DFT results

HSE06@PBE run on silver gold oxide AgAu3O2 [R-3m], +0.75% equibiaxial strain in (0001) finished: calculated bandgap energy = 1.65 eV
PBEsol run on magnesium yttrium oxide MgY2O4 [I4/mmm], under 2 GPa finished: volume = 11.6 Å^3/atom
PET-OMat-S (machine-learned potential) run on AgGaSTe [Aem2] finished: volume = 26.9 Å^3/atom
PBE run on rock-salt ZrN [Fm-3m] finished: near-Fermi-level density of states (DOS, window half-width ≈ 0.2 eV) = 0.338 states/eV per atom, average Fermi velocity = 10.10 10⁵ m/s
mBJ run on cubic perovskite PbHfO3 finished: calculated bandgap energy = 3.56 eV; vs measured: PbHfO3 (perovskite, Pbam): band gap 3.4 eV (optical measurement)
PBE+D3(BJ) run on tungsten vanadium sulfide WVS4 [P-3m1], +1% equibiaxial strain in (0001) finished: volume = 17.2 Å^3/atom
SevenNet-0 (machine-learned potential) run on θ-Fe3C, uniaxial [001] strain of -2% finished: volume = 9.4 Å^3/atom; vs measured: unstrained Fe3C (Pnma): volume 9.67 Å³/atom (100 K, diffraction)
PBEsol run on magnesium indium hafnium oxide MgIn2HfO6 [P-3m1], uniaxial [11-20] strain of +2.25% finished: total (electronic + ionic) dielectric constant = 20.2
PBEsol run on P-Ti3AlC, under 6 GPa finished: near-Fermi-level density of states (DOS, window half-width ≈ 0.2 eV) = 0.552 states/eV per atom, direction-averaged ωp = 3.208 eV, ρ × λ (directional average) = 15.53 10⁻¹⁶ Ω m²
rigid-ion Morse (force field) run on magnesium zinc oxide MgZn2O3 [Imm2], uniaxial [010] strain of +2% finished: volume = 11.8 Å^3/atom
MACE-MPA-0 (machine-learned potential) run on IrCu [P4/mmm] finished: volume = 13.3 Å^3/atom
MACE-MPA-0 (machine-learned potential) run on BaSrZr2O6 [P4/mmm], +1.6% uniaxial strain along [100] finished: volume = 15.2 Å^3/atom